DFT results

Formula  Symmetry  Case  Method  Calculated Eg [eV]  lab value
ordered Cd0.8Hg0.2Se  I-4m2  biaxial ε∥ = +3%, (100) plane  r²SCAN  0.4  -
Al3PAs2  P3m1  biaxial ε∥ = -0.5%, (0001) plane  GGA-PBEsol  1.2  -
SnO2  Fd-3m  -  HSEsol  3.1  SnO2 (rutile, P42/mnm): band gap 3.8 eV (powder, UV-vis-NIR diffuse reflectance)
CaGaSnH  P3m1  -  HSE06  0.6  -
Hf3ZrS5Se3  Pm  -  HSE06  1.1  -
Th2N2BrCl  P21/m  biaxial ε∥ = -1.5%, (001) plane  r²SCAN  2.8  -
Zn2SnSiO6  R3  -  GGA-PBEsol  2.4  -
HfSiC2  P63mc  -  HSE06  1.8  -
Li2HfMoO6  C2  biaxial ε∥ = -0.8%, (010) plane  PBE0@PBE  5.2  -
NiIn4  I4/mmm  -  GGA-PBE  0.0  -
cubic Mo4GaSe8  -  biaxial ε∥ = -1.2%, (110) plane  GGA-PBEsol  0.0  -
BeHgZn2Te4  C2  -  GGA-PBEsol  0.9  -